DFT results

NaLiCl2 [P4/mmm], -4.5% biaxial strain in the (001) plane, other dimensions held | GGA-PBE | frequency of the lowest Γ-point optical mode (negative values denote imaginary frequencies): -83.16 cm-1 | one-third of the trace of the high-frequency dielectric tensor: 2.761 | n∞ (orientational average): 1.661 | signed birefringence (nε − nω): 0.006
ordered W0.5Mo0.5N [#156] | WC | atomic volume: 11.7 A^3/atom
Bi3SbTe6 [#160], biaxial ε∥ = +1%, (0001) plane | PBE+D3(BJ) | atomic volume: 33.4 A^3/atom
VZn3 [#221], biaxial ε∥ = -4.5%, (001) plane | WC | DOS within ~0.2 eV of EF: 0.450 states/eV per atom | ⟨vF⟩: 3.794 10⁵ m/s | ΔE vs. the undeformed cell: 45.34 meV atom⁻¹ | mean in-plane stress σ∥ (positive = tensile): -13.10 GPa
SbIn2Bi3 [#187] | PET-OMAD-S (machine-learned potential) | incompressibility: 43 GPa
Se3O4 [Pmmm] | r²SCAN | DOS within ~0.4 eV of EF: 0.150 states/eV per atom
ordered W0.5Mo0.5S3 [#38] | vdW-DF-cx | formation energy from the elements: -0.47 eV atom⁻¹
ordered In0.75Ga0.25P [#215] | LDA | ρ: 4.767 g cm⁻³ | mean nearest-neighbor separation: 2.424 Å | lattice parameter a: 5.723 Å | average nearest-neighbor distance at the 4-coordinate P site: 2.480 Å
ThPb3 [Pm-3m] | r²SCAN | formation energy from the elements: -0.33 eV atom⁻¹
CoCuAl2 [#123], external pressure of 2 GPa | EAM (force field) | frequency of the lowest Γ-point optical mode (negative values denote imaginary frequencies): 157.4 cm-1
TiSiC2 [#186], external pressure of 12 GPa | LDA | calculated minimum direct energy gap: 0.879 eV
Na3PdNiO4 [#63] | PBE+U | lattice parameter a: 5.699 Å | lattice constant b: 8.096 Å | c-axis lattice parameter: 10.91 Å
ordered Ca0.5Sr0.5TiO3 [#25] | GGA-PBE | lattice parameter a: 3.879 Å | lattice constant b: 7.755 Å | c-axis lattice parameter: 4.078 Å | ρ: 4.324 g cm⁻³ | mean nearest-neighbor separation: 2.013 Å
Li2TaNbO6 [R-3], +2.4% uniaxial strain along [1-100] | r²SCAN | calculated minimum direct energy gap: 3.279 eV
LiCuO2 [P3m1] | GGA-PBEsol | atomic volume: 9.4 A^3/atom
α-BaSnP2O8, +2.4% [001] uniaxial strain, lateral dimensions fixed | GGA-PBE (remark: doubtful) | mh* (harmonic average over directions): 2.468 m₀
CuPtMn2 [#216] | GGA-PBE (remark: not the ground state) | magnetization M: 1.77 μ_B/atom
WHfS3Te [#187] | PBE+D3(BJ) | formation energy from the elements: -0.90 eV atom⁻¹
Au4In7Bi [#38] | GGA-PBE | lattice parameter a: 4.746 Å | lattice constant b: 9.582 Å | c-axis lattice parameter: 13.41 Å | ρ: 9.803 g cm⁻³ | mean nearest-neighbor separation: 2.880 Å | shortest In–neighbor distance in the first coordination shell: 2.840 Å
GeSi3O8 [Pmmm], +1.6% biaxial strain in the (001) plane | GGA-PBEsol | mh* (harmonic average over directions): 1.253 m₀ | ΔE vs. the undeformed cell: 9.573 meV atom⁻¹ | mean in-plane stress σ∥ (positive = tensile): 11.81 GPa
ordered Sn3.5Ge1.5C2 [#160], external pressure of 3 GPa | GGA-PBEsol | DOS within ~0.4 eV of EF: 0.314 states/eV per atom
LaH2F [P4/mmm] | GGA-PBEsol | frequency of the lowest Γ-point optical mode (negative values denote imaginary frequencies): -302.6 cm-1
Sc2Ge2Te5 [P-3m1] | GLLB-SC | mh* (harmonic average over directions): 0.540 m₀
Al3P2Sb [P3m1] | GGA-PBE | ρ: 3.095 g cm⁻³ | mean nearest-neighbor separation: 2.429 Å | lattice parameter a: 4.053 Å | c-axis lattice parameter: 9.979 Å | average nearest-neighbor distance at the 4-coordinate Al site: 2.490 Å
half-Heusler MnPdSb, antiferromagnetic order between adjacent (111) planes | GGA-PBE | magnetization M: 0.00 μ_B/atom [expt.: MnPdSb (C1b, F-43m): saturation moment per atom = 1.32 μB]
GaAl2AsSb2 [#6], +2.25% shear deformation between [010] and [100] | GGA-PBE | mh* (harmonic average over directions): 0.262 m₀ | ΔE vs. the undeformed cell: 1.751 meV atom⁻¹ | shear stress: 0.893 GPa
Al3N2P [#156] | MACE-MPA-0 (machine-learned potential) (remark: without LO-TO splitting) | highest Γ-point phonon frequency: 707 cm-1
LaYV2O6 [#123] | PET-OMat-S (machine-learned potential) | atomic volume: 12.1 A^3/atom
GaSbSeTe2, ultrathin sheet | MACE-MPA-0 (machine-learned potential) | frequency of the lowest Γ-point optical mode (negative values denote imaginary frequencies): -42.76 cm-1
double perovskite Cs2NaYCl6 | LAK | atomic volume: 30.5 A^3/atom [expt.: volume = 30.97 Å³/atom (diffraction)]
W3VS7Se [#156] | GGA-PBEsol (remark: doubtful: it includes the strain energy of another functional's geometry) | formation energy from the elements: -0.93 eV atom⁻¹
PdNi5Al6 [#12] | vdW-DF | atomic volume: 13.0 A^3/atom